Calculated properties

When Cs2Zn3N2Se (space group No. 191) (same cell size and shape as Cs2Zn3N2S) is calculated with DFT-LDA, the average nearest-neighbor distance is 2.382 Å and the mean distance between the selenium site and the 6 closest atoms is 3.550 Å.
When hafnium tungsten oxide (HfWO5) (space group No. 6) ((100)-plane biaxial strain: +3%) is calculated with DFT (PBEsol), the mean atomic volume is 14.2 A^3/atom.
We ran DFT (PBE) on akimotoite (MgSiO3) (space group R-3) and found that its calculated band gap Eg is 6.12 eV. As measured, MgSiO3 (enstatite, Pbca) has a band gap of 8.8 eV (300 K, normal-incidence specular reflectance).
We ran LAK on Ti4Si3Ge (space group No. 10) (15 GPa) and found that its DOS within ~0.2 eV of EF is 0.480 states/eV per atom.
When a sheet of Sb2OS2 (+4.8% uniaxial strain in its plane, at right angles to a shortest lattice vector) is calculated with r2SCAN meta-GGA, the valence band maximum below the vacuum level is 5.62 eV.
When Pb3Ti2SnO9 (space group Cm) is calculated with WC (remark: doubtful: it includes the strain energy of another functional's geometry), the heat of formation is -2.03 eV/atom.
When zirconium niobium nitride (ZrNbN2) (space group No. 166) is calculated with PET-MAD-S 1.6 (machine-learned potential), the energy relative to the ordered P3m1 structure is 11.27 meV atom⁻¹.
When lithium nickel oxide (LiNiO2) (space group No. 123) ((110)-plane biaxial strain: +1.5%) is calculated with DFT (PBE) (remark: doubtful), the average in-plane stress (σxx + σyy)/2 (tensile > 0) is 4.800 GPa.
When Co2Cu3Al5 (space group P4/mmm) is calculated with SevenNet-l3i5 (machine-learned potential), the heat of formation is -0.39 eV/atom.
We ran PET-OMat-S (machine-learned potential) on tantalum germanide (Ta3Ge5) (space group No. 47) (remark: without LO-TO splitting) and found that its highest optical phonon frequency at Γ is 260 cm⁻¹.
We ran DFT (PBEsol) on Na2LiSbO4 (space group No. 187) (remark: without LO-TO splitting) and found that its highest optical phonon frequency at Γ is 792 cm⁻¹.
When titanium tin selenide (TiSnSe4) (space group No. 156) is calculated with PBE+D3(BJ), the Hill-averaged shear modulus GH is 19.02 GPa, the polycrystalline Young's modulus (Hill) is 48.31 GPa, the elastic stiffness constant C11 is 107.0 GPa, the elastic stiffness constant C12 is 28.09 GPa, the elastic stiffness constant C13 is 14.35 GPa and the elastic stiffness constant C33 is 35.61 GPa.
We ran DFT (PBE) on PtAuNi2Si2 (space group P3m1) (-0.5% biaxial strain in the (0001) plane) and found that its calculated band gap Eg is 0.00 eV.
When strontium scandium niobium oxide (Sr2ScNbO6) (space group No. 123) is calculated with r2SCAN meta-GGA, the mean atomic volume is 13.4 A^3/atom.
When strontium iron tin oxide (Sr2FeSnO6) (space group No. 123) is calculated with DFT (PBEsol), the a is 3.965 Å, the unit cell dimension c is 7.803 Å, the ρ_calc is 6.034 g cm⁻³ and the average nearest-neighbor distance is 2.074 Å.
When Ge8Se7Te (space group C2/m) is calculated with PET-OMAD-S (machine-learned potential), the softest optical mode frequency at q = 0 (negative if unstable) is -84.99 cm⁻¹.
We ran DFT (PBEsol) on antifluorite Li2O ((001)-plane biaxial strain: +1.2%) and found that its mean atomic volume is 8.2 A^3/atom. Experimentally, unstrained Li2O (Fm-3m) has a volume of 8.22 Å³/atom (diffraction).
We ran SevenNet-0 (machine-learned potential) on platinum gallium aluminum phosphide (Pt10GaAlP2) (space group No. 47) (+3% strain along the [100] axis, no transverse cell relaxation) and found that its strain-induced change in total energy is 10.29 meV atom⁻¹ and its stress along the uniaxial loading direction (positive for tension) is 6.839 GPa.
We ran rev-vdW-DF2 on strontium tin oxide (SrSn3O4) (space group No. 8) (same cell size and shape as BaSn3O4) and found that its average nearest-neighbor distance is 2.177 Å and its mean distance between the strontium site and the 5 closest atoms is 2.526 Å.
We ran PBE+D3(BJ) on GaAlCO (space group P3m1) (+1.2% uniaxial strain along [0001]) and found that its mean atomic volume is 12.1 A^3/atom.
We ran DFT (PBE) on Sr2NbSnO6 (space group P4/mmm) and found that its ρ_calc is 5.752 g cm⁻³, its average nearest-neighbor distance is 2.207 Å, its a is 4.112 Å, its unit cell dimension c is 8.244 Å and its mean distance between the strontium site and the 12 closest atoms is 2.910 Å.
When lithium bismuth oxide (LiBiO3) (space group No. 148) is calculated with SevenNet-l3i5 (machine-learned potential) (remark: without LO-TO splitting), the highest optical phonon frequency at Γ is 578 cm⁻¹.
When tantalum niobium carbide (TaNb2C3) (space group No. 164) ((0001)-plane biaxial strain: -1.6%) is calculated with DFT (PBE), the ε⊥ (normal to the (0001) plane) is 1.151 %.
When niobium sulfide (NbS2) (space group No. 164) is calculated with PBE+D3(BJ), the softest optical mode frequency at q = 0 (negative if unstable) is 234.8 cm⁻¹.
We ran TPSS on Pd4SiGe3 (space group No. 6) (20 GPa) and found that its DOS within ~0.2 eV of EF is 0.238 states/eV per atom.
We ran PBEsol+U on PbZn5S6 (space group P3m1) and found that its harmonic mean of the directional hole effective masses is 0.598 m0.
We ran DFT (PBEsol) on LaAg2 (space group P6/mmm) and found that its heat of formation is -0.27 eV/atom.
We ran r2SCAN meta-GGA on thallium titanium vanadium fluoride (Tl6Ti2VF18) (space group No. 164) and found that its net spin moment is 0.04 μ_B/atom.
When Li3Te4TaO12 (space group No. 1) ((001)-plane biaxial strain: -2.25%) is calculated with DFT (PBEsol), the electron band mass is 1.28 m0.
When Sc3InBN5 (space group No. 107) is calculated with PET-OMAD-S (machine-learned potential), the heat of formation is -0.90 eV/atom.
When cubic PbTiO3 (space group No. 221) (relaxed from Pmmm) is calculated with HSE06 hybrid DFT, the calculated band gap Eg is 2.68 eV.
When barium platinum silicide (BaPtSi3) (space group No. 107) (-0.5% strain applied along the [001] axis) is calculated with DFT (PBEsol), the softest optical mode frequency at q = 0 (negative if unstable) is 117.5 cm⁻¹.